Calculated properties

We ran DFT-PBE on the neutral Si vacancy (V_Si) (site 8 of 9) in GeSi₉ (space group No. 8) (30-site supercell) (remark: doubtful: the moment doesn't fit the electron count, so bands are partly filled on this k-mesh) and found that its net spin moment of the cell is 0.540 μB and its largest spin moment on one atom is 0.105 μB.
We ran SCAN on the B20 iron monosilicide (0 0 1) surface (film thickness 4.5 Å) (remark: doubtful: it includes the strain energy of another functional's geometry) and found that its surface energy is 2.42 J/m².
We ran AM05 on Li₄BaP₂ (space group No. 141) (remark: doubtful: it includes the strain energy of another functional's geometry) and found that its energy of formation is -0.65 eV per atom.
We ran DFT-HSE06 on a neutral Se-on-S antisite (site 1 of 2) in Pb4S3Se (space group R-3m) (32-atom cell) and found that its calculated widest gap near the Fermi level is 0.705 eV and its calculated gap between filled and empty levels is 0.705 eV.
When the 2H-silicon carbide (10-10) surface (21.4 Å film with H-terminated surfaces) is calculated with HSE06@PBE, the calculated smallest direct gap is 3.839 eV. Experimentally, bulk SiC (cubic, F-43m) has a smallest direct gap of 6.0 eV (300 K).
We ran DFT-PBE on a (11-20) thin film of niobium nitride (thickness ~8 Å, Hf replacing the outermost Nb atoms) and found that its density of states within about 0.2 eV of the Fermi level is 0.615 states/eV per atom.
When the beta-tin (1 0 1) surface (film thickness 22.7 Å) is calculated with DFT-PBEsol, the work function is 4.11 eV. As measured, Sn (A5, I41/amd) has a work function of 4.31 eV (photoelectric).
When Sc₃InAlN₅ (space group No. 8) is calculated with DFT-PBEsol, the shortest distance between two atoms is 2.048 Å.
We ran PET-OMat-S (machine-learned potential) on the neutral Ru vacancy (V_Ru) in RuZnB₄ (space group No. 25) (24-atom simulation cell, with respect to the elemental phases) and found that its defect formation energy is 2.92 eV.
We ran WC on the GeSi₅ (1 0 0) surface (space group No. 119) (5.8 Å film with H-terminated surfaces) and found that its ionization potential is 4.78 eV.
We ran HSE03 on a substitutional Zn impurity at the In site (Zn_In) in InGa₃S₄ (space group No. 156) (1/4 substitution) and found that its calculated widest gap near the Fermi level is 1.611 eV and its calculated gap between filled and empty levels is 0.000 eV.
When Mg₈SnSi₂Ge (space group No. 139) is calculated with MACE-MPA-0 (machine-learned potential), the energy of formation is -0.17 eV per atom.
When TaWCo₆ (space group No. 123) is calculated with PW91, the density of states within about 0.4 eV of the Fermi level is 0.869 states/eV per atom.
When a (010) thin film of MgZn₃O₄ (~8 Å thick ({110} of the parent tetragonal lattice)) is calculated with DFT-PBE, the ionization potential is 5.88 eV.
We ran SevenNet-l3i5 (machine-learned potential) on nickel monosilicide (space group No. 59) (remark: doubtful: it relaxed to a cell whose proportions differ from the given one's by over 8%) and found that its energy of formation is -0.46 eV per atom. In experiments on NiSi (Pnma), the formation enthalpy is -86.3 kJ/mol.
When In₂SeS (space group No. 160) is calculated with PBE+D3(BJ), the lattice constant a is 3.957 Å, the lattice constant c is 24.51 Å, the density is 5.105 g/cm³, the mean distance to the nearest neighbour is 2.598 Å and the mean spacing of the layers is 8.170 Å.